DFT results

We ran r²SCAN on Ba2TaNbO5N (space group P4/nmm) and found that its elastic shear modulus is 112 GPa and its elastic modulus is 280 GPa. When Zr12Au4C9Bi6 (space group C2/m) is calculated with r²SCAN, the theoretical density is 9.27 g cm⁻³, the decomposition energy (negative if stable) is 35 meV/atom, the cohesive energy of the solid is 6.02 eV atom⁻¹ and the DOS at E_F is 0.25 per eV per atom. When BaCu2SnSe4 (space group #152) is calculated with HSE, the calculated minimum direct band gap is 1.18 eV. When BaCu2SnSe4 (orthorhombic, Ama2) is measured, the band gap is 1.72 eV. We ran r²SCAN, harmonic on PdIn14Ge6S28 (space group #2) and found that its r2SCAN wavenumber of the lowest Γ-point optical phonon (negative when imaginary) is -19 cm-1, its highest optical phonon frequency at the Gamma point calculated with r2SCAN without LO/TO splitting is 326 cm-1, its minimum r2SCAN phonon frequency at cell-doubling zone-boundary points (negative if imaginary) is -20 cm-1, its softest unstable phonon frequency calculated with the r2SCAN functional (negative, or 0 if there is none) is -20 cm-1 and its maximum phonon frequency (r2SCAN) is 329 cm-1. We ran r²SCAN+rVV10 on 2H-MoTe2 (space group P63/mmc) and found that its energy of exfoliation is 23.2 meV/Å^2, its single-layer E_vac − E_VBM (E_vac − E_F for a metal) is 5.08 eV, its net sheet magnetisation of a free-standing layer is 0 μB per nm², its calculated difference between the minimum direct gap and the fundamental band gap of the freestanding monolayer is 0.00 eV and its calculated band gap increase from bulk to freestanding monolayer is 0.30 eV. When 2H-WSeS (space group P63mc) is calculated with HSE, the calculated VBM–CBM gap is 1.42 eV. Measurements on WSeS (P3m1) find an optical gap of 1.9 eV (film, 1 layer, 0 K, photoluminescence). We ran r²SCAN+rVV10 on NaCl-type ThS and found that its surface energy of the most stable facet and termination is 1.17 J/m² and its electron work function for the energetically most favorable surface orientation and termination is 2.18 eV. When the (113) surface of Ti2TaSiB2 (space group Cmcm) is calculated with r²SCAN, the surface formation energy is 2.52 J/m².